{"compound": "CsDyCdSe3", "space_group": "Cmcm, no. 63", "method": "MS2", "lattice constant a [Å]": 4.246, "lattice constant b [Å]": 16.136, "lattice constant c [Å]": 11.044, "experimental value": "a = 4.242, b = 15.827, c = 11.083 Å (153 K, diffraction, on the paper's own axes)"}
{"compound": "Cs2Hg3I8", "space_group": "Cm, no. 8", "method": "r2SCAN", "formation energy [eV/atom]": -0.83}
{"compound": "EuF3", "space_group": "Pnma", "method": "rVV10", "net magnetic moment [μB/atom]": 1.50}
{"compound": "rock-salt PbSe", "space_group": "Fm-3m, no. 225", "method": "B3LYP", "electronic permittivity": 14.6, "experimental value": "electronic permittivity 25.2 (rock-salt)"}
{"compound": "InGaO3 II", "method": "r2SCAN", "volume [Å³/atom]": 11.5, "experimental value": "volume 11.42 Å³/atom (diffraction)"}
{"compound": "erlichmanite (OsS2)", "method": "PBE", "formation energy [eV/atom]": -0.36, "experimental value": "formation enthalpy -147.7 kJ/mol (cubic, 298 K)"}
{"compound": "Ce2O3", "space_group": "P-3m1", "method": "r2SCAN+rVV10", "calculated least direct gap [eV]": 0.51, "experimental value": "band gap 2.4 eV (optical measurement)"}
{"compound": "WOF4", "space_group": "P-1", "method": "PBE+D3", "remark": "D3 may have made this false", "lattice constant a [Å]": 5.214, "lattice constant b [Å]": 8.778, "lattice constant c [Å]": 8.803, "cell angle α [degrees]": 112.17, "cell angle β [degrees]": 92.87, "cell angle γ [degrees]": 93.17}
{"compound": "TiS3", "space_group": "P2_1/m, no. 11", "method": "OFR2", "lattice constant a [Å]": 4.976, "lattice constant b [Å]": 3.387, "lattice constant c [Å]": 8.893, "cell angle β [degrees]": 97.52, "experimental value": "a = 4.968, b = 3.401, c = 8.81 Å (295 K, powder X-ray diffraction, on the paper's own axes)"}
{"compound": "fluorite-type TiH2", "method": "r2SCAN", "cohesive energy [eV per atom]": 3.65, "experimental value": "TiH2 (phase not stated): cohesive energy 3.59 eV per atom"}
{"compound": "thio-LISICON Li4GeS4", "system": "using the r²SCAN-relaxed structure", "method": "HSE06", "calculated least direct gap [eV]": 3.72, "experimental value": "band gap 4.13 eV (orthorhombic)"}
{"compound": "Ba3Sr2Ti5O15", "space_group": "C2/m", "method": "PBEsol", "electronic permittivity": 6.57}
{"compound": "hexagonal MgB2", "method": "r2SCAN, Reuss's bound at 300 K", "bulk modulus [GPa]": 142, "experimental value": "bulk modulus 143.9 GPa (ceramic, resonant ultrasound spectroscopy)"}
{"compound": "marcasite-type OsP2", "system": "using the r²SCAN-relaxed structure", "method": "B3LYP", "calculated band gap [eV]": 1.80, "experimental value": "band gap 1.2 eV (C18)"}
{"compound": "smithsonite (ZnCO3)", "space_group": "R-3c, no. 167", "method": "BEEF-vdW", "formation energy [eV/atom]": -1.41, "experimental value": "formation enthalpy -812.78 kJ/mol, or -1.6848 eV/atom (smithsonite, 298 K)"}
{"compound": "tetragonal AgGaS2", "method": "RPBE", "isotropic shear modulus [GPa]": 20.6, "isotropic Young's modulus [GPa]": 54.5, "isotropic Poisson's ratio": 0.323, "elastic constant C11 [GPa]": 71.3, "elastic constant C12 [GPa]": 41.7, "elastic constant C13 [GPa]": 42.8, "experimental value": "shear modulus 19 GPa, Young's modulus 52 GPa, Poisson's ratio 0.37, C11 87.9 GPa (chalcopyrite, Brillouin scattering), C12 58.4 GPa (chalcopyrite, Brillouin scattering), C13 59.2 GPa (chalcopyrite, Brillouin scattering)"}
{"compound": "Sn4As3", "space_group": "R-3m, no. 166", "method": "revPBE", "lattice constant a [Å]": 4.177, "lattice constant c [Å]": 37.243, "experimental value": "a = 4.09, c = 36.06 Å (laitakarite type)"}
{"compound": "B3 BeSe", "system": "using the r²SCAN-relaxed structure", "method": "G0W0@r2SCAN, plus r2SCAN's shift by spin-orbit coupling", "calculated band gap [eV]": 4.14, "experimental value": "band gap 4.2 eV"}
{"compound": "Cr2N", "space_group": "P-31m, no. 162", "method": "PET-OMat (a learned potential that was trained on PBE), at its own relaxed structure and not DFT's", "volume [Å³/atom]": 9.6, "experimental value": "volume 9.97 Å³/atom (diffraction)"}
{"compound": "cubic Laves phase GdIr2", "method": "AM05", "volume [Å³/atom]": 17.6, "experimental value": "volume 17.93 Å³/atom (diffraction)"}
{"compound": "zinc-blende GaP", "method": "r2SCAN+D3", "formation energy [eV/atom]": -0.52, "experimental value": "formation enthalpy -103 kJ/mol (from red phosphorus, at 298 K, by solution calorimetry in liquid tin)"}
{"compound": "α-BiNbO4", "method": "PBE0", "volume [Å³/atom]": 14.0, "experimental value": "volume 13.83 Å³/atom (diffraction)"}
{"compound": "hcp Dy", "space_group": "P63/mmc", "method": "revTPSS", "elastic constant C33 [GPa]": 89.5, "elastic constant C44 [GPa]": 26.0, "elastic constant C66 [GPa]": 26.5, "experimental value": "C33 79 GPa (single crystal, 300 K), C44 24.3 GPa (hcp, single crystal, 298 K), C66 26.4 GPa (hexagonal, single crystal, 4.2 K)"}
{"compound": "corundum-type Ti2O3", "method": "LDA", "formation energy [eV/atom]": -3.29, "experimental value": "formation enthalpy -1520.9 kJ/mol (β, 298 K)"}